Janus SnSSe (space group P3m1), at 1 GPa | PBE0@PBE | theoretical minimum vertical band gap: 2.565 eV
monoclinic In2GaSb3N6 (space group Cm, No. 8) | AM05 | theoretical minimum vertical band gap: 0.840 eV
rhombohedral InGa3AlP5 (space group R3m, No. 160), +0.75% equibiaxial strain in (0001) | PBEsol | theoretical minimum vertical band gap: 1.104 eV
GaAlAsBi (space group I212121), -2% biaxial strain in the (001) plane | r²SCAN | theoretical minimum vertical band gap: 0.431 eV
cubic CsPbI3 (space group Pm-3m, No. 221), in the unit cell of RbPbI3 | HSE06@PBE | theoretical minimum vertical band gap: 1.547 eV
monoclinic Al2PAs (space group Pm, No. 6) | GW (G0W0@PBEsol) | theoretical minimum vertical band gap: 1.968 eV
antifluorite Rb2Se (space group Fm-3m, No. 225), under 4 GPa | GW (G0W0@LDA) | theoretical minimum vertical band gap: 4.008 eV
orthorhombic Hf2S3Te (space group Ima2, No. 46) | HSE06 | theoretical minimum vertical band gap: 0.477 eV
orthorhombic SnGeS2 (space group Pmc2_1, No. 26) | HSE06@PBE | theoretical minimum vertical band gap: 1.787 eV
rhombohedral CHf3O8 (space group R3m, No. 160) | PBE | theoretical minimum vertical band gap: 3.538 eV
monoclinic Ga3Al5N8 (space group Cm, No. 8), -1% equibiaxial strain in (001) | HSE06@PBE | theoretical minimum vertical band gap: 4.683 eV
cubic Li3Sb, in the unit cell of Li3Bi | LDA | theoretical minimum vertical band gap: 2.160 eV; vs expt.: Li3Sb (Fm-3m): smallest direct gap = 3.1 eV (film, optical)
Mo4Se5S3 (space group Cm), -1% uniaxial strain along [010] | HSE06@PBE | theoretical minimum vertical band gap: 1.836 eV
tetragonal In2PAs (space group P-4m2, No. 115) | PBEsol (remark: doubtful: the gap is so narrow that the bands may be crossed or inverted) | theoretical minimum vertical band gap: 0.049 eV
trigonal Mg3H4O5 (space group P-3m1, No. 164) | PBE0 | theoretical minimum vertical band gap: 6.532 eV
rhombohedral Sc4InN5 (space group R-3m, No. 166) | PBEsol | theoretical minimum vertical band gap: 1.317 eV
rhombohedral CdZn3S2Se2 (space group R3m, No. 160), -1.2% equibiaxial strain in (11-20) | PBEsol | theoretical minimum vertical band gap: 1.228 eV
diamond-cubic Ge (space group Fd-3m) | r²SCAN | theoretical minimum vertical band gap: 0.308 eV
Mg2ZnO3 (space group C2/m), -1% biaxial strain in the (001) plane | PBE0@PBE | theoretical minimum vertical band gap: 5.766 eV
GaSe, 2D sheet | HSE06@PBE | theoretical minimum vertical band gap: 2.890 eV
WTe2, 2D sheet | RPBE | theoretical minimum vertical band gap: 1.007 eV
orthorhombic In8SeSTe6 (space group Cmm2, No. 35), uniaxial strain ∥ [010]: +3%, transverse dimensions constant | PBE (remark: doubtful: the gap is so narrow that the bands may be crossed or inverted) | theoretical minimum vertical band gap: 0.098 eV
trigonal InGa3N4 (space group P3m1, No. 156), -1.6% axial strain in the [0001] direction | HSE06@PBE | theoretical minimum vertical band gap: 1.555 eV; vs expt.: In0.25Ga0.75N (alloy, wurtzite, P63mc): band gap = 2.71 eV (film, spectroscopic ellipsometry)
orthorhombic NaBBr4 (space group Cmcm, No. 63) | PBE+D3(BJ) (remark: doubtful: it relaxed to a cell whose proportions differ from the given one's by over 8%) | theoretical minimum vertical band gap: 4.481 eV
trigonal KTlBr2 (space group P-3m1, No. 164) | PBE0 | theoretical minimum vertical band gap: 4.850 eV
GeBiSb3S7 (space group P3m1) | r²SCAN | theoretical minimum vertical band gap: 0.677 eV
monoclinic Sc4BN5 (space group C2/m, No. 12) | HSE03 | theoretical minimum vertical band gap: 1.766 eV
hexagonal MoSSe (space group P-6m2, No. 187) | HSE06 | theoretical minimum vertical band gap: 1.405 eV
trigonal SnPtS4 (space group P3m1, No. 156), uniaxial strain ∥ [11-20]: -2.4%, transverse dimensions constant | HSE06@PBE (remark: doubtful: the k-points may have missed a band edge, or a crossing of bands) | theoretical minimum vertical band gap: 2.157 eV
monoclinic MgAlSe2I (space group P2/m, No. 10), [001]–[010] shear strain: +1.8% | PBE0@PBE | theoretical minimum vertical band gap: 2.925 eV
SiGe5P8 (space group Cc) | PBEsol | theoretical minimum vertical band gap: 0.207 eV
WMoSe3Te (space group P3m1) | LDA | theoretical minimum vertical band gap: 0.987 eV